DFT results

When ScInN2 in R-3m (-0.75% uniaxial strain along [0001]) is calculated with PBE, the volume is 12.2 Å³/atom.
When unstrained MgAg (Pm-3m) is measured, the volume is 18.00 Å³/atom (diffraction). When MgAg in R-3m, #166 (biaxially strained by -1.5% in the (0001) plane) is calculated with SevenNet-l3i5 (machine-learned potential), the volume is 18.7 Å³/atom.
We ran rVV10 on Ag2CuSn in I-4m2 and found that its volume is 18.4 Å³/atom.
When Li3SbTe4 in Fmm2 is calculated with PET-OMat-S (machine-learned potential), the volume is 33.0 Å³/atom.
We ran PBE+D3(BJ) on W2MoTaS8 in P-6m2, #187 and found that its volume is 17.7 Å³/atom.
Experiment gives unstrained MnBiS2Cl (Pnma) a volume of 22.68 Å³/atom (diffraction). We ran SevenNet-0 (machine-learned potential) on MnBiS2Cl in C2/m, #12 (biaxially strained by +1% in the (001) plane) and found that its volume is 23.1 Å³/atom.
When C14 W2Ni3Si ([0001] axis strained uniaxially by -1.5%) is calculated with SevenNet-l3i5 (machine-learned potential), the volume is 12.2 Å³/atom.
We ran PBE+U on Ni3NF12 in Im-3m and found that its volume is 13.7 Å³/atom.
We ran SCAN on LaLuO3 in P3m1 (-0.8% biaxial strain in the (0001) plane) and found that its volume is 14.2 Å³/atom.
When Nb4C3Si in P63/mmc is calculated with r2SCAN, the volume is 12.6 Å³/atom.
We ran PBE+D3(BJ) on Nb2Te3Se in P3m1, #156 and found that its volume is 23.7 Å³/atom.
We ran r2SCAN+D3(BJ) on TaMo3S8 in P-6m2, #187 (biaxially strained by -1% in the (0001) plane) and found that its volume is 18.0 Å³/atom.